First-principles data

HSE06@PBE run on MgZn4O5 (space group Cm, no. 8), -0.5% biaxial strain in the (100) plane finished: calculated lowest direct bandgap = 2.899 eV; vs expt.: Zn0.8Mg0.2O (alloy, Fm-3m): smallest direct gap 4.73 eV (film, abstract says band gap)
PBEsol run on Sr2ZrHfO6 (space group P4/mmm) finished: volume = 13.9 Å³/atom